At the GGA-PBE level, ditantalum nitride (Ta$_{2}$N) (P$\bar{3}$1m) shows a density of states within about 0.4 eV of the Fermi level of 0.369 states/eV per atom.
At the revPBE level, a nanosheet of InSb$_{3}$Se$_{2}$STe$_{3}$ (remark: doubtful) shows an ionization energy of 5.2 eV.
At the SevenNet-0 (machine-learned potential) level, hexagonal MnCoGe(11$\bar{2}$0) (P6$_{3}$/mmc) (8.2 Å film) shows a surface energy of 1.5 J/m2.
At the MACE-MPA-0 (machine-learned potential) level, hexagonal barium chloride shows a volume of 30 Å³/atom. In experiments on BaCl2 (Fm-3m), the volume is 32.95 Å³/atom (diffraction).
According to GGA-PBEsol, a neutral Mg vacancy in orthorhombic MgGeN2 (Pna21) (32-atom cell, from the pure elements) (remark: doubtful: it includes the strain energy of another functional's geometry) has a defect formation energy of 6.9 eV.
At the DFT-LDA level, AuCd (R$\bar{3}$m) shows a density of states within about 0.2 eV of the Fermi level of 0.307 states/eV per atom and a mean Fermi velocity of 11.92 10⁵ m/s.
At the PBE+D3(BJ) level, a sheet of ZrTiBr2 (P3m1) (1 layer) shows a density of states within about 0.2 eV of the Fermi level of 0.599 states/eV per atom.
At the PBE+D3(BJ) level, neutral Cr on the vanadium site in CrVS$_{4}$ (P$\bar{6}$m2) (24-atom cell) (remark: doubtful) shows a net spin moment of the cell of 0.642 μB.
According to GGA-PBE, the (11$\bar{2}$0) face of molybdenum mononitride (MoN) (P6$_{3}$/mmc) (7.1 Å film) has a density of states within about 0.2 eV of the Fermi level of 0.617 states/eV per atom.
According to r2SCAN meta-GGA, the (110) surface of RuCuAl2 (Cmme) (6.4 Å film) has a work function of 4.7 eV.
At the GGA-PBEsol level, neutral S on the Se site in CuAlSSe (Cm) (under -2.25% of biaxial strain in the (11-20) plane (on the ordered crystal's own axes), 36-atom cell, from the pure elements) (remark: doubtful: it includes the strain energy of another functional's geometry) shows a defect formation energy of -0.2 eV.
At the GGA-PBEsol level, SnGeSi$_{2}$O$_{8}$ (Pm) shows a mean distance from Sn to its 6 nearest neighbours of 2.025 Å and a mean distance from Ge to its 6 nearest neighbours of 1.893 Å.
According to WC, the (100) surface of Cd2ZnS2Se (Imm2) (8.1 Å film) has an electron affinity of 4.0 eV.
According to PET-MAD-S 1.6 (machine-learned potential), Cl substituting for Se (site 1 of 3) in Sb2TeSe (P3m1) (1 in 12) (remark: doubtful: it includes the strain energy of another functional's geometry) has a substitution energy of 0.0 eV.
At the HSE06 hybrid DFT level, a neutral Se vacancy in a sheet of palladium selenite (PdSeO$_{3}$) (20-atom cell) shows a computed gap between filled and empty levels of 2.205 eV, a net spin moment of the cell of 2 μB and a largest spin moment on one atom of 0.594 μB.
At the r2SCAN+rVV10 level, YScInN3 (I4mm) shows a computed smallest direct gap of 1.047 eV.
According to MACE-MPA-0+D3(BJ) (machine-learned potential), a substitutional Cl impurity at the O site in SrBi$_{2}$O$_{6}$ (P$\bar{3}$1m) (1 in 18) has a substitution energy of 0.1 eV.
According to GGA-PBEsol, Ga$_{3}$BP$_{4}$ (P$\bar{4}$3m) has a volume of 18 Å³/atom.
At the DFT-LDA level, Al substituting for Si in K2PbSiTe4 (C2/m) (16.7% Al) shows a density of states within about 0.4 eV of the Fermi level of 0.490 states/eV per atom.
At the GGA-PBEsol level, BST50 (BaSrTi$_{2}$O$_{6}$) (R3m) shows a volume of 12 Å³/atom.
At the GGA-PBE level, a neutral Sn vacancy in a sheet of CdSnCl$_{6}$ (32-atom cell) shows a computed widest gap near the Fermi level of 1.099 eV and a computed gap between filled and empty levels of 0.000 eV.
At the DFT-LDA level, MnBi$_{2}$Se$_{2}$Te$_{2}$ (R$\bar{3}$m) shows a lowest optical phonon at the zone centre (negative if imaginary) of 36.05 cm⁻¹.
According to GGA-PBEsol, a neutral Hf vacancy in FeB-type hafnium monosilicide (Pnma) (32-atom cell, Hf-rich) has a defect formation energy of 3.8 eV.
According to GGA-PBEsol, a substitutional Si impurity at the C site in Hf$_{2}$TiCN$_{2}$ (P3m1) (1 in 4) has a density of states within about 0.4 eV of the Fermi level of 0.294 states/eV per atom.
According to MACE-MPA-0 (machine-learned potential), chlorargyrite (silver(I) chloride) has an energy of formation of -0.5 eV/atom. As measured, AgCl (Fm-3m) has a formation enthalpy of -127.07 kJ/mol (298.15 K).
According to HSE06@PBE, a sheet of Janus SnSSe (P3m1) (4 layers) has a computed band gap of 1.1 eV. In the lab, SnSSe (alloy, P-3m1) shows a band gap of 1.59 eV (nanostructure, diffuse reflectance).
According to r2SCAN meta-GGA, the (010) surface of Mg3NiC4 (Immm) (4.3 Å film) has an ionization energy of 4.0 eV.
At the r2SCAN meta-GGA level, ordered Mg$_{0.5}$Zn$_{0.5}$F$_{2}$ (I4$_{1}$md) shows a computed band gap of 5.5 eV.
At the HSE06@PBE level, the (010) face of lanthanum lutetium oxide (LaLuO$_{3}$) (P2$_{1}$/m) (7.5 Å film) (remark: doubtful: the cells may differ in a second way, such as a distortion that only some of them made, so their differences needn't come from the stated change) shows a computed smallest direct gap of 4.705 eV. Experimentally, LaLuO3 (Pnma) has an optical gap of 5.6 eV (at an unstated temperature, on a single crystal).
At the HSE06 hybrid DFT level, Al substituting for Si in GeSi2O6 (C2) (25% Al) shows a computed widest gap near the Fermi level of 4.806 eV, a computed gap between filled and empty levels of 0.000 eV, a net spin moment of the cell of 1 μB and a largest spin moment on one atom of 0.246 μB.
According to GGA-PBE, the (110) surface of vacancy-ordered double perovskite Cs2PbCl6 (Fm-3m) (3.8 Å film) has an ionization energy of 7.1 eV.
At the SevenNet-l3i5 (machine-learned potential) level, a neutral Sc vacancy in ScInGa$_{2}$O$_{6}$ (R3) (40-atom cell, from the pure elements) shows a defect formation energy of 12.2 eV.